Calculated properties

- orthorhombic tridymite (SiO2) (C2221): DFT-PBEsol volume 15 Å³/atom; vs measured: volume 15.08 Å³/atom (diffraction)